Computed values

PET-MAD-S 1.6 (machine-learned potential) run on hexagonal VN (P6_3/mmc) finished: total energy with respect to the NaCl-type structure = -78.86 meV/atom
r2SCAN+rVV10 run on tetragonal Pb3ZnO4 (P4/mmm) finished: volume = 17 A^3/atom
DFT (LDA) run on yavapaiite-type BaMoP2O8, -2% uniaxial strain along [001] finished: maximum site-projected spin moment = 1.541 Bohr magnetons [experimental value: unstrained BaMoP2O8 (monoclinic yavapaiite-type, C2/m): ordered moment 1.42 μB (for Mo, 1.5 K, neutron powder diffraction)]
DFT-PBEsol run on cubic Pb2HfTiO6 (Fm-3m), -1.2% uniaxial strain along [110] finished: volume = 13 A^3/atom
DFT-PBE run on villiaumite (NaF) finished: ε_s = 5 [experimental value: static permittivity 5.1]
PET-OMat-S (machine-learned potential) run on cubic Sr2FeSeO6 (Fm-3m) finished: volume = 12 A^3/atom
DFT-PBEsol run on zinc-blende InP (F-43m), +3.6% shear strain between [110] and [001] finished: minimum optical phonon frequency ω_min at the Γ point (imaginary modes negative) = 295.2 cm⁻¹
SevenNet-l3i5 (machine-learned potential) run on tetragonal Au2SbBi (P4/mmm) finished: G_Hill = 10.22 GPa, aggregate Young's modulus Y (VRH) = 29.31 GPa, VRH Poisson's ratio = 0.434
DFT-PBE run on orthorhombic La2RhCoZn2 (Pnma) finished: net magnetic moment μ = 0.0 μB per atom
DFT-PBEsol run on MnAlPb (P4/nmm) finished: net magnetic moment μ = 0.7 μB per atom
rev-vdW-DF2 run on hexagonal SnMoS2Se2 (P-6m2), +3% biaxial strain in the (0001) plane, other dimensions held finished: minimum optical phonon frequency ω_min at the Γ point (imaginary modes negative) = -73.24 cm⁻¹
DFT-PBE run on hexagonal HfZr5N6 (P-6m2), +2.4% biaxial strain in the (11-20) plane, other dimensions held finished: mean nearest-neighbor separation = 2.315 angstrom, smallest first-neighbour distance of nitrogen = 2.298 angstrom, maximum distance from N to its first-shell neighbors = 2.371 angstrom
DFT-PBEsol run on rhombohedral Bi2AlFeO6 (R3), +3% uniaxial strain along [0001] (remark: not the ground state) finished: unit-cell edge length a = 5.452 angstrom, cell parameter along the c axis = 13.96 angstrom, calculated density = 8.272 g/cm³, mean nearest-neighbor separation = 1.991 angstrom, smallest first-neighbour distance of bismuth = 2.282 angstrom, maximum distance from Bi to its first-shell neighbors = 2.487 angstrom
PET-OMAD-S (machine-learned potential) run on orthorhombic SrTiPt2Ga2 (Imm2) finished: G_Hill = 36.46 GPa, aggregate Young's modulus Y (VRH) = 96.98 GPa, VRH Poisson's ratio = 0.330, longitudinal wave velocity of the polycrystalline aggregate = 3.855 km/s, isotropic aggregate V_S = 1.942 km/s, elastic-constant Debye temperature T_D = 242.8 K
DFT-PBEsol run on CaF2-type CoSi2, -2% biaxial strain in the (001) plane finished: volume = 12 A^3/atom [experimental value: unstrained CoSi2 (Fm-3m): volume 12.87 Å³/atom (diffraction)]
DFT-PBE run on trigonal Cd6S5Se (P3m1) (remark: doubtful: it includes the strain energy of another functional's geometry) finished: formation energy per atom = -0.6 eV atom⁻¹